Simulation summary

famatinite-type Cu$_3$AsSe$_4$, B-for-Cu substitution (site 1 of 2), 1-in-12 replacement; DFT (PBEsol); near-Fermi-level density of states (DOS, window half-width ≈ 0.4 eV): 0.415 states/eV per atom
intermetallic Fe2Co3Pt5 (space group #123), platinum-site iridium (Ir_Pt) (site 1 of 3), 20% Ir; WC; near-Fermi-level density of states (DOS, window half-width ≈ 0.4 eV): 1.175 states/eV per atom; spin polarization near E_F: -24.38 %; total spin moment per cell: 10.5 Bohr magnetons; max. atomic spin moment m_s: 2.782 Bohr magnetons
Sr2Au (space group I4/mcm); HSE12s; near-Fermi-level density of states (DOS, window half-width ≈ 0.4 eV): 0.667 states/eV per atom
Sc3C2Sb (space group #194), neutral carbon monovacancy (V_C), 36-atom cell; HSE06 hybrid DFT; near-Fermi-level density of states (DOS, window half-width ≈ 0.4 eV): 0.264 states/eV per atom
W2TiMoSi4 (space group Pmm2); MGGAC; near-Fermi-level density of states (DOS, window half-width ≈ 0.4 eV): 0.443 states/eV per atom
Ca5Ge3 (space group I4/mcm); HSE06 hybrid DFT (remark: doubtful: the average over energy may be far from the value at the Fermi level itself, and can even change the other way); near-Fermi-level density of states (DOS, window half-width ≈ 0.4 eV): 0.382 states/eV per atom
ZrZnGa2 (space group P4/mmm); HSE06 hybrid DFT; near-Fermi-level density of states (DOS, window half-width ≈ 0.4 eV): 0.224 states/eV per atom
Ce2U2B3C5 (space group Pmm2); HSE06 hybrid DFT; near-Fermi-level density of states (DOS, window half-width ≈ 0.4 eV): 0.384 states/eV per atom
intermetallic Sc4Pt2AuAg (space group #166), neutral hydrogen interstitial (H_i), 32-atom cell; DFT (PBEsol); near-Fermi-level density of states (DOS, window half-width ≈ 0.4 eV): 0.719 states/eV per atom
intermetallic Ag4In (space group #87), silver-site lithium (Li_Ag), 25% Li; DFT-LDA; near-Fermi-level density of states (DOS, window half-width ≈ 0.4 eV): 0.277 states/eV per atom
SrRuCuO5 (space group C2/c), neutral Sr vacancy, 32-atom cell; DFT (PBEsol); near-Fermi-level density of states (DOS, window half-width ≈ 0.4 eV): 0.590 states/eV per atom
Zr2Cr3Si (zirconium chromium silicide) (space group #194), chromium-site titanium (Ti_Cr), 1 in 18; DFT (PBEsol); near-Fermi-level density of states (DOS, window half-width ≈ 0.4 eV): 0.949 states/eV per atom
Ta2CN (space group #187), nitrogen-site oxygen (O_N) (site 2 of 2), 25% O; DFT (PBEsol); near-Fermi-level density of states (DOS, window half-width ≈ 0.4 eV): 0.395 states/eV per atom
Ta2Mo2S5Se3 (space group P3m1), Sc substituting for Ta (next to 3 S and 3 Se), 1 in 6; optB88-vdW; near-Fermi-level density of states (DOS, window half-width ≈ 0.4 eV): 0.328 states/eV per atom
Y2NiGe3 (space group P6/mmm), neutral Ge vacancy, 24-atom cell; r2SCAN meta-GGA; near-Fermi-level density of states (DOS, window half-width ≈ 0.4 eV): 0.432 states/eV per atom
K2TaSnO6 (potassium tantalum tin oxide) (space group #225), tin-site indium (In_Sn), 1 in 4; OFR2; near-Fermi-level density of states (DOS, window half-width ≈ 0.4 eV): 0.610 states/eV per atom
Na16Ba6N (sodium barium nitride) (space group #229), neutral barium-on-sodium antisite (Ba_Na) (6-fold site), 46-atom cell; r2SCAN-L; near-Fermi-level density of states (DOS, window half-width ≈ 0.4 eV): 0.820 states/eV per atom
gamma-TiAl (space group P4/mmm), Co substituting for Al, 1 in 16; DFT (PBEsol); near-Fermi-level density of states (DOS, window half-width ≈ 0.4 eV): 0.904 states/eV per atom; spin polarization near E_F: 0.53 %; total spin moment per cell: 0.629 Bohr magnetons; max. atomic spin moment m_s: 0.489 Bohr magnetons
LaRh2P2 (lanthanum rhodium phosphide) (space group #139); BEEF-vdW; near-Fermi-level density of states (DOS, window half-width ≈ 0.4 eV): 0.425 states/eV per atom
tetragonal tin(II) oxide, tin-site antimony (Sb_Sn), 25% Sb; r2SCAN+D3(BJ); near-Fermi-level density of states (DOS, window half-width ≈ 0.4 eV): 0.204 states/eV per atom
intermetallic TaWMo3 (space group #107), tungsten-site zirconium (Zr_W), 1 in 5; HSE06 hybrid DFT; near-Fermi-level density of states (DOS, window half-width ≈ 0.4 eV): 0.345 states/eV per atom
ScZrS (space group P4/nmm); r2SCAN+SOC; near-Fermi-level density of states (DOS, window half-width ≈ 0.4 eV): 0.773 states/eV per atom
Sc4TiAl3 (space group P4/mmm), Hf substituting for Sc, 1 in 16; v2-sregTM; near-Fermi-level density of states (DOS, window half-width ≈ 0.4 eV): 0.672 states/eV per atom; spin polarization near E_F: 3.95 %; total spin moment per cell: 12.58 Bohr magnetons; max. atomic spin moment m_s: 1.486 Bohr magnetons
intermetallic TaNbW2 (space group #123), tantalum-site titanium (Ti_Ta), 1 in 8; r2SCAN+SOC; near-Fermi-level density of states (DOS, window half-width ≈ 0.4 eV): 0.802 states/eV per atom
Hf5MoSi4 (space group P4/m); SCAN; near-Fermi-level density of states (DOS, window half-width ≈ 0.4 eV): 0.440 states/eV per atom
TiCoSi (space group P-62m), Cd substituting for Co, 1 in 9; r2SCAN meta-GGA; near-Fermi-level density of states (DOS, window half-width ≈ 0.4 eV): 0.631 states/eV per atom
CaCuAs (calcium copper arsenide) (space group #194), arsenic-site tellurium (Te_As), 1 in 8; DFT (PBEsol); near-Fermi-level density of states (DOS, window half-width ≈ 0.4 eV): 0.342 states/eV per atom
Hf3Cu4Si4 (hafnium copper silicide) (space group #12), silicon-site arsenic (As_Si) (3-fold site), 1 in 12; r2SCAN meta-GGA; near-Fermi-level density of states (DOS, window half-width ≈ 0.4 eV): 0.377 states/eV per atom
TaMoN (tantalum molybdenum nitride) (space group #129), tantalum-site sodium (Na_Ta), 1 in 8; r2SCAN+SOC; near-Fermi-level density of states (DOS, window half-width ≈ 0.4 eV): 0.295 states/eV per atom
ScPt9Sn2 (space group P4/mmm), Bi substituting for Sn, 1 in 4; rVV10; near-Fermi-level density of states (DOS, window half-width ≈ 0.4 eV): 0.436 states/eV per atom
AlB2-type chromium diboride; MGGAC; near-Fermi-level density of states (DOS, window half-width ≈ 0.4 eV): 0.324 states/eV per atom; spin polarization near E_F: 55.04 %; max. atomic spin moment m_s: 2.241 Bohr magnetons [experimental value: ordered moment = 0.5 μB (hexagonal C32 (AlB2-type), single crystal, for Cr, neutron scattering)]
Ir7Si (iridium silicide) (space group #225); HSE06 hybrid DFT; near-Fermi-level density of states (DOS, window half-width ≈ 0.4 eV): 0.520 states/eV per atom